Computed values

Mn<sub>6</sub>Cu<sub>2</sub>CO in P4/mmm | GGA-PBEsol | total magnetic moment per atom 1.83 μB per atom
La4Ni3O8 in I4/mmm, +2% biaxial strain in the (001) plane, other dimensions held | revPBE | total magnetic moment per atom 0.13 μB per atom
kagome LuMn<sub>6</sub>Sn<sub>6</sub> in P6/mmm | GGA-PBE | total magnetic moment per atom 0.98 μB per atom
karelianite (V<sub>2</sub>O<sub>3</sub>) | GGA-PBE | total magnetic moment per atom 0.44 μB per atom
Li2Cr3TeO8 in R-3m, +2.25% biaxial strain in the (10-10) plane, other dimensions held | GGA-PBEsol | total magnetic moment per atom 0.57 μB per atom
YErV<sub>2</sub>O<sub>8</sub> in I-4, (001)-plane biaxial strain: -1.5% | GGA-PBEsol | total magnetic moment per atom 0.25 μB per atom
rock-salt CrN in Fm-3m | GGA-PBEsol (remark: not the ground state) | total magnetic moment per atom 0.97 μB per atom
Hf<sub>4</sub>MnAs in P4/mcc | GGA-PBE | total magnetic moment per atom 0.00 μB per atom
EuAgO2 in R-3m | GGA-PBE | total magnetic moment per atom 1.50 μB per atom
ReMoSe4 in P-6m2 | LDA | total magnetic moment per atom 0.01 μB per atom
TaMoCo<sub>6</sub> in P4/mmm | TPSS | total magnetic moment per atom 0.25 μB per atom
Ni in Fm-3m | r²SCAN | total magnetic moment per atom 0.73 μB per atom; vs expt.: saturation moment per atom 0.6 μB (bulk value)
L21 MnNi<sub>2</sub>Si | SCAN | total magnetic moment per atom 1.05 μB per atom
CaIrO<sub>3</sub> in Cmcm, 12 GPa | GGA-PBEsol (remark: doubtful) | total magnetic moment per atom 0.08 μB per atom; vs expt.: CaIrO3 (Cmcm) at ambient pressure: saturation moment per atom 0.008 μB (polycrystal, 5 K, SQUID magnetometry)
Mn5InO7 in P63/mmc | r²SCAN | total magnetic moment per atom 0.00 μB per atom
Hg2Mn2N in Cmmm | GGA-PBE | total magnetic moment per atom 0.00 μB per atom
La<sub>2</sub>Mn<sub>2</sub>SnO<sub>9</sub> in C2/m | PBE+U | total magnetic moment per atom 0.43 μB per atom